First-principles data

According to PBEsol, boric oxide-I (+3% uniaxial strain along [0001]) has an E(ε) − E(0) of 0.645 meV/atom and a uniaxial stress (+ tensile, − compressive) of 1.285 GPa. According to LDA, SrCaPb2Te4 (Imma, #74) (remark: doubtful: it includes the strain energy of another functional's geometry) has a formation energy per atom of -1.06 eV per atom. At the DD-r2SCANH level, LaCuOSe (lanthanum copper oxyselenide) (P4/nmm, #129) shows a calculated energy band gap of 2.91 eV. In the lab, it shows a band gap of 2.8 eV (ZrCuSiAs type). At the PBEsol level, HfZrNi8As4 (Cmmm, #65) (+1% biaxial strain in the (100) plane) shows a calculated energy band gap of 0.00 eV. According to r2SCAN, W2Si (P-31m) has an electronic DOS in a window of about ±0.2 eV centered on the Fermi energy of 0.395 states/eV per atom. According to HSE06, Hf3ZrNi4Ga2Sb2 (C2, #5) has a unit cell dimension a of 8.420 angstrom, a lattice constant b of 11.89 angstrom, a unit cell dimension c of 5.953 angstrom, a theoretical density of 9.801 g/cc, a mean nearest-neighbour (NN) spacing of 2.544 angstrom and a cell angle beta (conventional cell) of 135.0 deg. According to r2SCAN+rVV10, CdCoSe2 (P-4m2, #115) (remark: not the ground state) has an average electron effective mass of 0.97 mₑ. According to SevenNet-0 (machine-learned potential), Sc3Au2Zn4 (C2/m, #12) has an atomic volume of 18.2 Å3/atom. At the MACE-MPA-0 (machine-learned potential) level, Ba2LaTaO6 (R-3, #148) (+1.5% uniaxial strain along [1-100], other dimensions held) shows an E(ε) − E(0) of 1.898 meV/atom and a uniaxial stress (+ tensile, − compressive) of 2.650 GPa. According to PBEsol, ScCo2Ga4 (R-3m, #166) (on the lattice of ScIr2Ga4) has an elastic constant C33 of 133.5 GPa, an elastic constant C44 of 28.47 GPa, a Poisson's ratio (Voigt–Reuss–Hill average) of 0.323, a polycrystalline longitudinal elastic wave velocity vl of 4.245 km/s, a polycrystalline transverse sound velocity of 2.170 km/s and an elastic Debye temperature θD of 288.1 K. At the r2SCAN level, HfZrTi2Pd4Cu4Al4 (I-42m, #121) shows an atomic volume of 15.0 Å3/atom. At the r2SCAN level, Sc2Pd4ZnIn (R-3m) (+1.5% biaxial strain in the (11-20) plane, other dimensions held) shows a mean nearest-neighbour (NN) spacing of 2.748 angstrom, a minimum distance from Zn to its nearest neighbors of 2.726 angstrom and a distance from Zn to its farthest first-shell neighbor of 2.822 angstrom. According to r2SCAN, Hg3Ag (Pmm2, #25) has a formation energy per atom of 0.08 eV per atom. At the HSE12s level, wurtzite MgS (P63mc) shows a calculated energy band gap of 4.61 eV. At the LDA level, Ti4SnS10 (C2/m) (+1.2% biaxial strain in the (001) plane) (remark: doubtful: the gap is so narrow that the bands may be crossed or inverted) shows a calculated energy band gap of 0.10 eV. At the r2SCAN level, Sc5GeTe4 (I4/m, #87) shows a formation energy per atom of -1.28 eV per atom. At the vdW-DF2 level, LaV2Si2C (P4/mmm, #123) shows an electronic DOS in a window of about ±0.2 eV centered on the Fermi energy of 0.711 states/eV per atom. According to PET-OMat-S (machine-learned potential), Rb2LaBiSe4 (P2/m, #10) (at 1 GPa) has an atomic volume of 32.9 Å3/atom. At the PET-OMat-S (machine-learned potential) level, CdZn3S3Te (R3m, #160) shows a bulk modulus K of 56 GPa. At the r2SCAN level, Be2Ge2P3Sb (C2, #5) shows a theoretical density of 4.079 g/cc, a mean nearest-neighbour (NN) spacing of 2.247 angstrom, a unit cell dimension a of 11.97 angstrom, a lattice constant b of 5.357 angstrom, a unit cell dimension c of 5.362 angstrom and a cell angle beta (conventional cell) of 116.5 deg. At the vdW-DF2 level, In2Al4As3Sb3 (P3m1, #156) shows a softest optical mode frequency at q = 0 (negative if unstable) of 29.18 cm-1. According to HSE06, AgAlGeS4 (I-4, #82) has an E_onset (α = 10 μm⁻¹) of 3.583 eV, an optical reflectance for 589 nm light of 18.99 %, a n(589 nm) of 2.545, an extinction coefficient k at 589 nm of 0.000, a n(193 nm) of 2.832 and an extinction coefficient k at 193 nm of 1.915. According to PET-OMat-S (machine-learned potential), Sr2Mg2ZnHg3Si4 (Cm, #8) has a G_VRH of 19.26 GPa, an E_Hill of 51.29 GPa, a Poisson's ratio (Voigt–Reuss–Hill average) of 0.332, a polycrystalline longitudinal elastic wave velocity vl of 3.508 km/s, a polycrystalline transverse sound velocity of 1.761 km/s and an elastic Debye temperature θD of 208.8 K. At the HSE06 level, U4Te3O4 (I4/mmm, #139) (+1.5% uniaxial strain along [001]) shows a total magnetic moment per atom of 0.91 μB per atom. At the rev-vdW-DF2 level, GeS3 (P21/m, #11) (at 1.5 GPa) shows an atomic volume of 20.6 Å3/atom. At the HSE06+D3 level, SO2 (Aea2) (+1.6% uniaxial strain along [100]) (remark: doubtful: two programs disagree under rev-vdW-DF2) shows a unit cell dimension c of 6.252 angstrom. Experiment gives SO2 (Aea2) a = 6.07, b = 5.94, c = 6.14 Å (143 K, diffraction, on the paper's own axes). According to SevenNet-l3i5 (machine-learned potential), Hf4VC2N3 (I4mm, #107) has an elastic constant C44 of 75.73 GPa, a Poisson's ratio (Voigt–Reuss–Hill average) of 0.303, a polycrystalline longitudinal elastic wave velocity vl of 5.598 km/s, a polycrystalline transverse sound velocity of 2.977 km/s and an elastic Debye temperature θD of 435.8 K. At the PBEsol level, CaZrO3 (calcium zirconium trioxide) (P4/mbm, #127) shows a n(193 nm) of 2.433, an extinction coefficient k at 193 nm of 1.599, an orientationally averaged refractive index in the long-wavelength limit of 2.171 and an optical birefringence (extraordinary minus ordinary) of 0.023. Measurements on CaZrO3 (orthorhombic perovskite, Pnma) find a refractive index of 2.06 (at 589 nm, greatest principal value). According to CHGNet 0.3.0 (machine-learned potential), Co7Ni2Cu (P3m1) (-3.6% uniaxial strain along [0001]) has an atomic volume of 10.7 Å3/atom. At the r2SCAN level, ZnO (zinc monoxide) (R3m, #160) (-1% biaxial strain in the (10-10) plane) shows an average electron effective mass of 0.18 mₑ. Experimentally, unstrained ZnO (hexagonal, P63mc) has an electron mass of 0.27 m_e (300 K). At the SevenNet-0 (machine-learned potential) level, Pb2HfO4 (I4/mmm, #139) shows an atomic volume of 15.9 Å3/atom. At the HSE06 level, VNb3C2N2 (P3m1) shows an atomic volume of 10.4 Å3/atom.